Computed values

We ran PBEsol on NiVTe₄ [#11] and found that its volume is 24 Å³/atom.
We ran PET-OMAD-S+D3(BJ) (machine-learned potential) on ordered Hf₀.₅Zr₀.₅Se₂ [#11] and found that its volume is 23 Å³/atom.
When LaNdZr2O7 [Imma] is calculated with MACE-MPA-0 (machine-learned potential), the volume is 14 Å³/atom.
We ran PET-MAD-S 1.6 (machine-learned potential) on Ta₂Ga₃ [#83] and found that its volume is 16 Å³/atom.
When Ge is calculated with PBE, the volume is 24 Å³/atom. In experiments on Ge (Fd-3m), the volume is 22.64 Å³/atom (298 K, diffraction).
When NiAg [#187] is calculated with PBEsol, the volume is 14 Å³/atom.
We ran LDA+U on TaVO5 [Pmc21] and found that its volume is 11 Å³/atom. Measurements on TaVO5 (Pnma) find a volume of 16.19 Å³/atom (diffraction).
When Ta₄N₅ [#87] is calculated with PBEsol, the volume is 11 Å³/atom.